Calculated properties

Calculations on Co5 Fe2 Pd3 (P3m1) with GGA-PBEsol yield a magnetization M of 1.4 μB/atom.
Calculations on lead metastannate (Amm2) with HSE03 yield a theoretical direct band gap of 3.174 eV. When PbSnO3 (Fd-3m) is measured, the band gap is 2.8 eV (powder, UV-vis diffuse reflectance).
With GGA-PBEsol, we obtain for Ge3 O8 Si1 (Immm) (at 6 GPa) a cell parameter a of 5.651 Å, a length of lattice vector b of 6.108 Å, a c of 6.127 Å, a density of 5.873 g/cm^3, an average nearest-neighbor distance ⟨d<sub>NN</sub>⟩ of 1.819 Å and a min. O–1NN distance of 1.780 Å.
Calculations on Ca2 O6 Sn1 Ti1 (P4/mmm) with LDA (remark: without LO-TO splitting) yield a highest Γ-point phonon frequency of 873 cm^-1.
With GGA-PBEsol, we obtain for rock-salt zirconium(III) nitride (ε_[110] = -1.6%, uniaxial) a theoretical band gap of 0.0 eV. As measured, unstrained ZrN (NaCl type, Fm-3m) has a band gap of 0 eV (a metal, no gap).
Calculations on an atomically thin sheet of Se1 Te1 W1 (+2% in-plane uniaxial strain perpendicular to the shortest lattice vector, other dimensions fixed) with GGA-PBEsol yield an average nearest-neighbor distance ⟨d<sub>NN</sub>⟩ of 2.590 Å, a vertical distance between the top and bottom atoms of 3.737 Å, a min. W–1NN distance of 2.531 Å and a longest W bond length in the first coordination shell of 2.717 Å.
With PET-OMat-S (machine-learned potential), we obtain for As1 B4 P1 Sb2 (Pm) a VRH shear modulus G of 100.2 GPa, an E<sub>Hill</sub> of 233.6 GPa, a Hill-averaged Poisson ratio of 0.166, a hardness (Vickers, empirical estimate) of 15.13 GPa, a longitudinal wave velocity of the polycrystalline aggregate of 6.877 km/s and an aggregate shear-wave velocity V<sub>S</sub> of 4.354 km/s.
Calculations on orthorhombic GeS (Pnma) (+2.4% biaxial strain in the (100) plane) with rev-vdW-DF2 yield a CBM effective mass of 0.30 m0.
Calculations on La6AlSn (P4/mmm) with GGA-PBE yield a mean density of states in a window of roughly ±0.2 eV centred on E<sub>F</sub> of 1.415 states/eV per atom, a VRH shear modulus G of 23.02 GPa, an E<sub>Hill</sub> of 58.56 GPa, an elastic stiffness constant C<sub>11</sub> of 63.16 GPa, an elastic stiffness constant C<sub>12</sub> of 32.43 GPa and an elastic stiffness constant C<sub>13</sub> of 32.65 GPa.
With PET-MAD-S 1.6 (machine-learned potential), we obtain for CrB-type nickel monoboride (ε_[001] = +0.75%, uniaxial) (remark: without LO-TO splitting) a highest Γ-point phonon frequency of 721 cm^-1.
With GGA-PBEsol, we obtain for strontium dialuminate (C2/c) (ε_[100] = -1.2%, uniaxial) a theoretical band gap of 3.8 eV. As measured, SrAl4O7 (C2/c) has an optical gap of 5.11 eV (powder, doped with 15% Dy3+, combustion synthesis, UV absorption).
With LDA, we obtain for Al1 B3 N4 (P-4m2) (biaxially strained by +1.5% in the (110) plane) an average volume per atom of 7 Å3/atom.
With LAK, we obtain for aluminum monophosphide (P-6m2) a formation energy from the elements of 0.0 eV per atom. In experiments on AlP (zincblende, F-43m), the formation enthalpy is -164.4 kJ/mol (298.15 K).
With r²SCAN, we obtain for Hf1 Mg1 O6 Sn1 Zn1 (R3) (uniaxial strain ∥ [0001]: +2.4%, transverse dimensions constant) a theoretical band gap of 3.7 eV.
With PBE+D3(BJ), we obtain for Pb1 S1 Se1 Zn1 (P3m1) a theoretical band gap of 0.3 eV.
Calculations on Fe3AlSi (Pm-3m) with LDA yield a maximum spin magnetic moment on a single atom of 1.851 μB.